DFT results

C49 titanium disilicide(001) surface, 5.4 Å slab | DFT (LDA) (remark: doubtful: it includes the strain energy of another functional's geometry) | surface energy 2.09 J/m²
ordered Zr0.5Ti0.5O2 (No. 88) | DFT (PBEsol) | formation energy -3.35 eV per atom [experiment: ZrTiO4 (Pbcn): formation enthalpy -2024.1 kJ/mol (298 K)]
MgS (P63mc), neutral Mg vacancy (site 1 of 4), 48-atom cell | DFT (PBE) | calculated widest gap near the Fermi level 3.028 eV | calculated gap between filled and empty levels 0.068 eV
ordered Mg0.5Cd0.5S (No. 123) | DFT (PBE) | highest zone-centre vibration of the computed cell 261.8 cm⁻¹ | energy of mixing from CdS and MgS in the Fm-3m structure 29.71 meV/atom
rutile-type ruthenium oxide(001) surface, 4.6 Å slab | DFT (PBE) (remark: doubtful: it includes the strain energy of another functional's geometry) | surface energy 1.97 J/m²
fluorite-type cobalt disilicide, Sb-on-Si substitution, 1-in-16 replacement | r2SCAN+rVV10+SOC | density of states within about 0.4 eV of the Fermi level 0.297 states/eV per atom
InGaS3 (No. 161) | DFT (PBE) | volume 20.8 Å³ per atom
antimony tritelluride (Sb2Te3) (No. 166) | PBEsol+D3(BJ) | formation energy -0.11 eV per atom [experiment: formation enthalpy -58.9 kJ/mol, or -0.122 eV per atom (at 298 K, by electromotive force measurements)]
CoNiCu(110) surface (No. 107), 8.8 Å slab | PET-OMat-S (machine-learned potential) | surface energy 2.21 J/m²
B2NP(11-20) surface (No. 160), 8.7 Å slab | vdW-DF (remark: doubtful: it includes the strain energy of another functional's geometry) | surface energy 0.38 J/m²
InGaAl2Se6 (R3) | PET-OMAD-S (machine-learned potential) | bulk modulus 73 GPa
Heusler MnFe2Al (No. 225), Co-on-Fe substitution, 1-in-16 replacement | DFT (r2SCAN) (remark: not the ground state; doubtful) | substitution energy -0.69 eV
zeta-diiron nitride(001) surface, 9.5 Å slab | DFT (PBEsol) | work function 3.53 eV
HgMg3S2Se2 (P3m1), (11-20) surface, 10.4 Å film | DFT (r2SCAN) | ionization potential 6.09 eV
Ga3AsSb2 (No. 119) | rSCAN | calculated smallest direct gap 0.541 eV
ordered CdTe0.5S0.5 (No. 115) | r2SCAN+D3(BJ) | hole mass (harmonic mean over directions) 0.249 m_e | shear modulus (Hill average) 14.54 GPa | Young's modulus (Hill average) 39.84 GPa | Poisson's ratio (Hill average) 0.370 | longitudinal speed of sound in a polycrystal 3.615 km/s | transverse speed of sound in a polycrystal 1.643 km/s
BaLi2GeS4(100) surface (No. 121), 16.7 Å slab | r2SCAN+D3(BJ) | calculated band gap 2.53 eV [experiment: bulk BaLi2GeS4 (I-42m): band gap 3.66 eV (powder)]
W3Ge2Si4(100) surface (No. 12), 5.9 Å slab | DFT (LDA) | density of states within about 0.2 eV of the Fermi level 0.444 states/eV per atom
Sb4STe5 (P1), neutral Sb interstitial, 30-atom cell, from the pure elements | PET-OMAD-S+D3(BJ) (machine-learned potential) | formation energy 1.60 eV
lacunar spinel Mo4GaSe8(001) surface, 15.2 Å slab | MACE-MPA-0 (machine-learned potential) | surface energy 0.38 J/m²
wurtzite carborundum | HSE06@PBE | calculated smallest direct gap 5.028 eV [experiment: SiC (3C, F-43m): smallest direct gap 6.0 eV (298 K)]
GaAl3P3As (R3m), (11-20) surface, 7.8 Å film | hybrid DFT (HSE06) | calculated smallest direct gap 2.290 eV
ordered In0.4Ga0.2Al0.4P (No. 8) | GFN1-xTB (tight binding) | volume 23.5 Å³ per atom
SrBi3(111) surface (No. 221), 5.8 Å slab | vdW-DF-cx | density of states within about 0.2 eV of the Fermi level 0.685 states/eV per atom